Calculated properties

formula  space group  system  functional  remark  result  measured
Y<sub>2</sub>La<sub>2</sub>O  P4/mmm  same cell size and shape as Y<sub>2</sub>Sc<sub>2</sub>O  r²SCAN  -  mean density of states in a window of roughly ±0.2 eV centred on E<sub>F</sub> 0.948 states/eV per atom; direction-averaged Drude plasma frequency 4.295 eV; ab-plane unscreened plasma frequency 4.370 eV; c-axis Drude plasma frequency 4.143 eV; direction-averaged ρλ 12.48 10⁻¹⁶ Ω m²; basal-plane ρλ 12.75 10⁻¹⁶ Ω m²  -
ordered Ba<sub>0.5</sub>Sr<sub>0.5</sub>MoO<sub>4</sub>  Pm  biaxial ε<sub>∥</sub> = -0.8%, (100) plane  GGA-PBEsol  -  strain energy per atom 0.304 meV per atom; average in-plane stress (tensile positive) -0.380 GPa  -
Cd3Hg3Se2Te4  Cm  +2.4% uniaxial strain along [010], other dimensions held  GGA-PBEsol  -  theoretical band-gap energy 0.00 eV  -
CaPtCu<sub>2</sub>  R3m  -  r²SCAN  -  mean density of states in a window of roughly ±0.2 eV centred on E<sub>F</sub> 0.352 states/eV per atom; Fermi velocity averaged over the Fermi surface 6.794 10⁵ m/s  -
Nb6Mo4CoRu  I4/mmm  -  SCAN+rVV10  doubtful: it includes the strain energy of another functional's geometry  formation energy from the elements -0.18 eV/atom  -
W<sub>2</sub>RhCu  I4/mmm  -  MACE-MPA-0 (machine-learned potential)  -  c<sub>44</sub> 138.5 GPa; Poisson's ratio (Hill) 0.380  -
CaLaCu2As2  P-3m1  -  optB88-vdW  -  volume 20.9 A^3/atom  -
A15 Mo<sub>3</sub>Ir  -  at 7.5 gigapascals  GGA-PBEsol  -  theoretical band-gap energy 0.00 eV  Mo3Ir (Pm-3n) at ambient pressure: band gap = 0 eV (a metal, no gap)
ZnSiSe3  R-3  -  r2SCAN+D3(BJ)  -  harmonic mean of the directional hole effective masses 0.372 m0; maximum phonon frequency at Γ (simulation cell) 414.8 cm^-1  -
CaGeIn<sub>4</sub>O<sub>8</sub>  R3m  -  r²SCAN  -  crystal density 5.991 g/cc; average distance from each atom to its closest neighbor 2.050 Å; lattice parameter along the a axis 6.669 Å; c 15.11 Å; ⟨d<sub>NN</sub>⟩ (O site, 4-fold coordination) 2.223 Å  -
Ba<sub>2</sub>AlTe<sub>4</sub>  P2<sub>1</sub>/m  -  GGA-PBEsol  -  formation energy from the elements -1.19 eV/atom  -
Co<sub>2</sub>NiAl  P4/mmm  -  optB88-vdW  doubtful: it includes the strain energy of another functional's geometry  Ni<sub>3</sub>Al–Co<sub>3</sub>Al mixing energy (Pm-3m endmembers as reference) 4.807 meV per atom  -
NbWSe3Te  P3m1  -  r2SCAN+D3(BJ)-ATM  -  formation energy from the elements -0.64 eV/atom  -
CaYZn  I4mm  -  LDA+SOC  -  mean density of states in a window of roughly ±0.2 eV centred on E<sub>F</sub> 1.135 states/eV per atom; Fermi velocity averaged over the Fermi surface 2.106 10⁵ m/s  -
CaCu<sub>2</sub>Au<sub>3</sub>  P6/mmm  -  PBEsol+D3(BJ)  -  mean density of states in a window of roughly ±0.2 eV centred on E<sub>F</sub> 0.404 states/eV per atom  -
YZn<sub>2</sub>  P-62m  -  r2SCAN+SOC  -  formation energy from the elements -0.41 eV/atom  YZn2 (Imma): formation enthalpy = -143.8 kJ/mol (powder, 298 K, zinc vapour pressure by dew point)
LiZrIrGe  F-43m  -  HSE06  -  m<sub>e</sub>* 0.48 m0  -
Co<sub>3</sub>RuAl<sub>2</sub>  P4mm  -  LDA  -  mean density of states in a window of roughly ±0.4 eV centred on E<sub>F</sub> 1.057 states/eV per atom; spin polarization near E<sub>F</sub> -40.42 %; maximum local spin moment 1.331 μB  -
CaMgPd<sub>2</sub>Zn  I-4m2  -  PET-MAD-S 1.6 (machine-learned potential)  -  formation energy from the elements -0.60 eV/atom  -
Ga<sub>3</sub>AsN<sub>2</sub>  Cmc2<sub>1</sub>  -  GGA-PBEsol  -  volume 14.3 A^3/atom  -
KCN  Pmmn  -  GGA-PBEsol  -  softest optical mode frequency at q = 0 (negative if unstable) 54.43 cm^-1; average high-frequency dielectric constant 2.116; n<sub>avg</sub> (long-wavelength limit, mean over directions) 1.454  KCN (Fm-3m): refractive index = 1.41 (single crystal, at 589 nm, 298 K)
WC-type ZrSe  P-6m2  -  PET-MAD-S 1.6 (machine-learned potential)  -  volume 20.3 A^3/atom  -
Sc3AlN  P63/mmc  -  MACE-MPA-0 (machine-learned potential)  -  volume 17.9 A^3/atom  -
Ta2Co  I4/mcm  +2% biaxial strain in the (110) plane  HSE06  -  strain energy per atom 8.145 meV per atom; average in-plane stress (tensile positive) 4.375 GPa  -
PdAgO<sub>2</sub>  Pmmm  -  HSE06  -  mean density of states in a window of roughly ±0.4 eV centred on E<sub>F</sub> 0.228 states/eV per atom  -
ordered Cd<sub>0.6</sub>Mg<sub>0.4</sub>Se<sub>0.2</sub>Te<sub>0.8</sub>  I-4m2  at 1 gigapascals  GGA-PBEsol  -  theoretical band-gap energy 1.09 eV  -
LiSrSb  P4/nmm  -  LDA  -  theoretical band-gap energy 0.70 eV  -
Heusler TiCu<sub>2</sub>Al  -  -  mBEEF  -  volume 13.3 A^3/atom  volume = 13.66 Å³/atom (diffraction)
Nb4Al3  P6/mmm  -  r²SCAN  -  volume 16.8 A^3/atom  -
SnFe<sub>3</sub>Ge<sub>2</sub>  P6/mmm  -  HISS  without LO-TO splitting  highest-frequency Γ mode without LO–TO splitting 305 cm^-1  -
NaLiMgTe<sub>2</sub>  P3m1  -  vdW-DF2  -  harmonic mean of the directional hole effective masses 0.676 m0  -
Sc<sub>3</sub>Ir<sub>2</sub>Ag  Cmmm  -  vdW-DF-cx  -  mean density of states in a window of roughly ±0.2 eV centred on E<sub>F</sub> 0.531 states/eV per atom  -